Computed values

Task: estimate the PBEsol result for Li substituting for Hg in AgHgAsS3 (Cc) (25% Li).
Answer: calculated widest gap in the density of states around E_F 0.996 eV and calculated energy gap between occupied and unoccupied states 0.000 eV
Experiment gives undoped AgHgAsS3 (Cc) a band gap of 1.9 eV (powder).

Task: estimate the PBEsol result for P incorporated on the S sublattice (P_S) (site 2 of 4) in a sheet of Sn3S4Se2 (1 out of 12) (remark: doubtful).
Answer: total spin magnetic moment of the cell 0.500 μB and maximum atom-resolved spin moment 0.081 μB

Task: estimate the WC result for Pb2Sn2SeS3 (I4/mmm, #139) (remark: doubtful: it includes the strain energy of another functional's geometry).
Answer: mixing enthalpy with respect to P4/mmm SnPbSe2 and P4/mmm SnPbS2 4.128 meV atom⁻¹

Task: estimate the LDA result for orthorhombic GeS (Pnma, #62).
Answer: harmonic mean of the directional hole effective masses 0.326 m₀
Measurements on it find a hole mass of 1.59 m_e (orthorhombic layered, along b, 77 K, ARPES).

Task: estimate the SevenNet-0+D3(BJ) (machine-learned potential) result for Ti2ZrSc4O12 (R-3, #148).
Answer: E_f -3.41 eV atom⁻¹

Task: estimate the PBE result for a neutral Se-on-Cd antisite (Se_Cd) in CdPd5Se (P4/mmm, #123) (28-atom supercell).
Answer: DOS within ~0.4 eV of E_F 0.503 states/eV per atom

Task: estimate the r2SCAN+D4 result for a two-dimensional structure of BiAsSeTe2 (R3m, #160) (number of layers: 1) (remark: doubtful).
Answer: valence band maximum below the vacuum level 5.34 eV

Task: estimate the PW91 result for a two-dimensional structure of Bi2Sb2Te5Se (remark: doubtful: it includes the strain energy of another functional's geometry).
Answer: enthalpy of mixing from the two-dimensional end members BiSbTe3 and BiSbSe3 of the same structure type 14.77 meV atom⁻¹

Q: What does PET-OMat-S (machine-learned potential) give for a (001) slab of rocksalt VC (Fm-3m, #225) (film thickness 22.6 Å)?
A: The surface energy σ is 1.00 J/m2.
Experiment gives VC (Fm-3m) a mean surface energy of 1.35 J/m².

Task: estimate the AM05 result for V2ZnCdO7 (C2, #5).
Answer: calculated electronic band gap 2.40 eV

Task: estimate the PET-MAD-S 1.6 (machine-learned potential) result for CaSrF4 (R-3m, #166).
Answer: E_f -4.26 eV atom⁻¹

Task: estimate the PBEsol result for InLuLi2 (Fm-3m, #225).
Answer: DOS within ~0.2 eV of E_F 0.224 states/eV per atom and mean Fermi speed 3.995 10⁵ m/s

Q: What does HSE06@PBE give for the (001) surface of Mg2ZnO3 (Immm) (4.5 Å film)?
A: The valence band maximum below the vacuum level is 5.29 eV.

Task: estimate the vdW-DF-C09 result for the (100) surface of GeSiO4 (P-421m) (4.3 Å film).
Answer: valence band maximum below the vacuum level 8.64 eV

Q: What does PBE give for SnGeSeTe (Pm, #6) (remark: doubtful: it includes the strain energy of another functional's geometry)?
A: The E_f is -0.22 eV atom⁻¹.

Q: What does PBE give for S incorporated on the N sublattice (S_N) in θ-TaN (1 out of 18)?
A: The DOS within ~0.4 eV of E_F is 0.082 states/eV per atom.

Task: estimate the MACE-MPA-0 (machine-learned potential) result for a (0001) slab of hcp Co (P63/mmc, #194) (film thickness 6.0 Å).
Answer: surface energy σ 2.27 J/m2
Experiment gives Co (β (HCP), P63/mmc) a mean surface energy of 2.1 J/m².

Q: What does PET-MAD-S 1.6 (machine-learned potential) give for a (001) slab of rocksalt PbSe (Fm-3m, #225) (film thickness 15.2 Å)?
A: The surface energy σ is 0.26 J/m2.

Task: estimate the PET-OMat-S (machine-learned potential) result for a neutral Co vacancy (site 1 of 2) in Co3NiSi8 (C2/m) (36-atom cell, from the pure elements).
Answer: formation energy 2.38 eV

Q: What does PBE+D3 give for a (11-20) slab of ZnK4P2 (R-3m, #166) (film thickness 11.3 Å)?
A: The valence band maximum below the vacuum level is 2.70 eV.

Task: estimate the PBEsol result for AlGaInAs3 (Cm, #8).
Answer: lattice constant a 13.62 Å, b-axis lattice constant 4.110 Å, c-axis lattice parameter 5.813 Å, ρ 4.920 g/cm³, average nearest-neighbor distance 2.484 Å and interaxial angle β in the conventional cell 115.2 °

Q: What does PBEsol give for the (100) surface of MgZn3O4 (Imm2) (6.9 Å film)?
A: The electron affinity is 4.08 eV.

Task: estimate the HSE06+D3(BJ)-ATM result for TiHfCl8 (P2, #3).
Answer: calculated widest gap in the density of states around E_F 3.661 eV and calculated energy gap between occupied and unoccupied states 3.661 eV

Task: estimate the LAK result for AsSbSeTe2 (Imm2, #44).
Answer: DOS within ~0.4 eV of E_F 0.531 states/eV per atom